Crystal  Space group  Functional  Remark  Result  measured
GaAl₃  Pm3̄m  r2SCAN meta-GGA  -  elastic shear modulus 21 GPa; modulus of elasticity in tension 59 GPa  -
vacancy-ordered double perovskite Cs₂HfBr₆  Fm3̄m  r2SCAN meta-GGA  -  calculated density 4.64 g cm⁻³; energy above the convex hull of competing phases -102 meV atom⁻¹; E_coh 3.67 eV per atom  -
Ca₂GdO₃(101̄1) surface  P3̄m1  r2SCAN meta-GGA  -  surface energy per unit area 0.89 J/m2  -
ZnMoTeO₆  P2₁2₁2  r2SCAN+D4  -  lowest zone-centre optical mode frequency 61 cm^-1; highest optical phonon frequency for q → 0 including the nonanalytic term 988 cm^-1; out-of-plane ε0 7.30  -
Cs₃Bi  Fm3̄m  r2SCAN+rVV10  -  minimum site-exchange energy of two unlike atoms 4.67 eV  -
AgFe₂Mo₃O₁₂  P1̄  r2SCAN+U  -  computed energy gap 0.76 eV  -
Zr₃W(P₂O₇)₄(100) surface  P1  r2SCAN meta-GGA  -  surface energy per unit area 0.88 J/m2  -
Sr₃Ga₂O₆(001) surface  I4/mmm  r2SCAN meta-GGA  -  semi-local DFT electron affinity (EA) 2.42 eV; IE (semilocal DFT) 4.21 eV  -
CoV2Se4  C2/m  r2SCAN meta-GGA  -  calculated density 5.99 g cm⁻³; energy above the convex hull of competing phases 19 meV atom⁻¹; E_coh 4.25 eV per atom  -
MgPd₃Ga₂  P3̄m1  r2SCAN meta-GGA  -  elastic shear modulus 37 GPa; modulus of elasticity in tension 101 GPa  -
Ag₂HgSe₂(101̄) surface  P2₁/c  r2SCAN+rVV10  -  surface energy per unit area 0.52 J/m2  -
Sc3PS2  Immm  r2SCAN meta-GGA  -  magnetic moment per atom 0.00 μ_B/atom  -
BiSc3S6  Pnma  r2SCAN+rVV10  -  magnetic moment per atom 0.00 μ_B/atom  -
Zn₂SeS  P4̄m2  HSE06 hybrid DFT  -  computed direct band gap 2.68 eV; calculated density 4.67 g cm⁻³; energy above the convex hull of competing phases 11 meV atom⁻¹  -
apatite-type Ba₂La₃Si₃O₁₂F  -  r2SCAN meta-GGA  -  magnetic moment per atom 0.00 μ_B/atom  -
LuMgCuAs2  P3m1  r2SCAN+rVV10  -  magnetic moment per atom 0.00 μ_B/atom  -
Tb₄ZnSi₃  Pmm2  r2SCAN meta-GGA  4f moments left out; the magnetic order is undecided  magnetic moment per atom 0.00 μ_B/atom  -
CsLuCdTe₃  Cmcm  NEVPT2  -  Co²⁺ ⁴T_1(F) absorption band energy 0.615 eV; Co²⁺ ⁴A_2 → ⁴T_1(P) transition energy 2.20 eV  -
Na₃YBr₆  P2₁/c  G0W0 with spin-orbit coupling  -  computed energy gap 7.05 eV  -
monoclinic AlNbO₄  -  derived from a search for surface states (r2SCAN)  may differ on a face or cut of like energy  surface-to-bulk band gap ratio (semilocal DFT) 91 %  -
Sr₃Ag₄Ga₄  Immm  r2SCAN meta-GGA  -  enthalpy of formation -0.37 eV per atom  -
BaPd3Si  Imma  r2SCAN+rVV10  -  enthalpy of formation -0.70 eV per atom  -
α-Hg  R3̄m  r2SCAN+rVV10  -  atomic volume 24.9 A^3/atom  volume = 23.35 Å³/atom (diffraction)
beta-Ga2O3  C2/m  r2SCAN+rVV10  -  interband spacing to the next-higher band at the electron band edge 3.37 eV; closest approach in energy of the top valence band to the next lower band around the VBM 0.18 eV; mh* along the lightest direction 2.30 mₑ; hole effective mass in the heaviest direction 5.92 mₑ; abs(Ev↑ − Ev↓) 0.00 eV; splitting between the top two valence bands at the VBM 0.52 eV  -